Computed values

[LAK] HfSiC₂ in Pmm2: mean density of states in a window of roughly ±0.2 eV centred on EF = 0.313 states/eV per atom, average Fermi velocity = 6.562 10⁵ m/s
[DFT-PBE] MgCdSn₂O₆ in R3: hole conductivity effective mass (directional harmonic mean) = 2.356 m_e
[MACE-MPA-0 (machine-learned potential)] MnFeCo in I4mm (remark: without LO-TO splitting): top zone-centre optical mode = 191 1/cm
[r2SCAN+rVV10] MgLu₂O₄ in I4/mmm, with the lattice vectors of MgLa₂O₄: hole conductivity effective mass (directional harmonic mean) = 1.234 m_e
[CHGNet 0.3.0 (machine-learned potential)] MgCd2CuO4 in R3m: G_Hill = 18.86 GPa, Young's modulus E in the Hill approximation = 52.98 GPa, elastic stiffness c11 = 125.9 GPa, elastic stiffness c12 = 74.88 GPa, elastic stiffness c13 = 71.30 GPa, elastic stiffness c33 = 150.1 GPa
[PET-OMat-S (machine-learned potential)] V₂MnCoAs₂ in R3m, under biaxial strain of -4.5% in the (112̄0) plane: energy relative to the unstrained structure = 60.69 meV per atom, mean biaxial stress (tension positive) = -16.47 GPa
[SevenNet-0+D3(BJ) (machine-learned potential)] GaSe in C2/m: atomic volume = 24.6 Å3/atom [measured: GaSe (P63/mmc): volume = 24.13 Å³/atom (diffraction)]
[PET-OMat-S+D3(BJ) (machine-learned potential)] PbCd₃Se₄ in Cm, under biaxial strain of +1.2% in the (100) plane: atomic volume = 29.2 Å3/atom
[DFT-PBE] Pd₆GeSi₂ in P6̄: atomic volume = 14.8 Å3/atom
[rev-vdW-DF2] InBNAs in P3m1: mean density of states in a window of roughly ±0.2 eV centred on EF = 0.275 states/eV per atom
[DFT-PBEsol] MgZr₂O₅ in Cmcm (remark: doubtful): hole conductivity effective mass (directional harmonic mean) = 1.176 m_e
[DFT-PBE] TaNbB₂ in Cc: computed band-gap energy = 0.00 eV
[SCAN] Pt3TeSSe4, sheet, +0.8% uniaxial strain along a shortest lattice vector: computed Eg (direct) = 1.426 eV
[DFT (LDA)] GeCo in Pm3̄m, opposite spins on successive (111) layers: computed band-gap energy = 0.00 eV [measured: GeCo (P213): band gap = 0 eV (metallic, no gap)]
[GW (G0W0 from PBE)] wurtzite GaN in P6₃mc, under biaxial strain of +3% in the (112̄0) plane: computed Eg (direct) = 2.079 eV [measured: unstrained GaN (P63mc): band gap = 3.44 eV (direct)]
[DFT-PBEsol] FeCo₃ in Cmmm: formation energy from the elements = 0.03 eV per atom